| compound | space group | system | functional | computed VBM–CBM gap [eV] | expt. |
|---|---|---|---|---|---|
| ZrSnS4 | - | atomically thin sheet | DFT (r2SCAN) | 0.6 | - |
| wurtzite AlN | - | +0.5% (10-10) biaxial strain | PW91 | 4.0 | unstrained AlN (2H, P63mc): band gap = 6.2 eV (direct) |
| HfGeO4 | I41/a | -1.5% uniaxial strain along [100] | GLLB-SC | 6.7 | - |
| MgCuPBr | #123 | with the lattice vectors of MgCuAsBr | DFT (PBE) | 0.0 | - |
| ordered Zr0.75Ti0.25O2 | #38 | -1% uniaxial strain parallel to [100] | SCAN | 3.1 | - |
| PtSe2 | - | atomically thin sheet, ε_biax = +1% in plane | RPBE | 1.3 | - |
| Al2AsPO8 | #82 | +2.4% equibiaxial strain in (001), other strain components zero | HSE06@PBE | 6.6 | - |
| AuCu3-type ScGa3 | - | - | DFT (PBEsol) | 0.0 | band gap = 0 eV (a metal, no gap) |
| WMo | Cmmm | +2% biaxial strain in the (010) plane, other dimensions held | PW91 | 0.0 | - |
| ordered AlSe0.5S0.5 | #156 | +4.5% (0001) biaxial strain | HSE06@PBE | 1.7 | - |
| ordered Mg0.25Zn0.75O | #8 | - | HSE06@PBE | 3.1 | Mg0.25Zn0.75O (alloy, P63mc): band gap = 3.83 eV (film, optical absorption) |
| 4H-PbI2 | #186 | - | rev-vdW-DF2 | 2.2 | PbI2 (P63mc): band gap = 2.46 eV (nanostructure, 6 nm, band-edge photoluminescence peak wavelength) |
| gray selenium (Se) | - | - | PBE+D3(BJ) | 0.4 | band gap = 1.8 eV (hexagonal selenium, quoted experimental value) |
| Ba2Hf2P3Cl3 | #187 | -4.5% equibiaxial strain in (0001), other strain components zero | DFT (PBEsol) | 0.0 | - |
| Ga4TeSe2S | P3m1 | P3m1 order with 12% unlike pairs | HSE06@PBE | 1.0 | - |
| ordered WSe1.5Te0.5 | #11 | - | GW (G0W0@PBEsol) | 1.0 | - |
| hexagonal BN | - | -2.4% uniaxial strain parallel to [11-20] | GW (G0W0@PBE) | 4.9 | unstrained BN (hexagonal, P63/mmc): band gap = 6.4 eV (approximate) |
| ordered YIn0.5Ga0.5O3 | #187 | +1% uniaxial strain parallel to [1-100] | HSE06@PBE | 3.8 | - |
| ordered CoNiSi0.5Ge1.5 | #6 | -2% uniaxial strain parallel to [010] | DFT (PBEsol) | 0.0 | - |
| chalcopyrite MgSnAs2 | - | with the lattice vectors of CdSnAs2 | DFT (PBEsol) | 0.4 | - |
| ordered Mg0.75Zn0.25S | #12 | - | DFT (PBEsol) | 1.7 | - |
| CsInSeTe | Fmmm | - | mBJ | 2.1 | - |
| TaNbO5 | P2/m | +0.75% biaxial strain in the (001) plane | DFT (PBEsol) | 1.8 | - |
| ordered AlP0.75Sb0.25 | #38 | - | hybrid DFT (HSE06) | 1.1 | - |
| GeC | - | sheet, -0.8% uniaxial strain along a shortest lattice vector | HSEsol | 2.9 | - |
| ordered Hf0.75Zr0.25Se2 | #10 | - | HSE06@PBE | 0.9 | - |
| MgPtAgGa | F-43m | - | revPBE | 0.0 | - |
| GeSi7 | C2/m | +1.5% biaxial strain in the (010) plane, other dimensions held | HSE06@PBE | 1.1 | - |
| Ru5Rh | #164 | +2.4% equibiaxial strain in (0001), other strain components zero | r2SCAN+rVV10 | 0.0 | - |
| ZnSiN2 | #156 | under 3 GPa | DFT (LDA) | 1.1 | - |
| Sr2LaTaO6 | #25 | - | HSE06@PBE | 3.9 | - |
| HfV5CN5 | #156 | - | DFT (LDA) | 0.0 | - |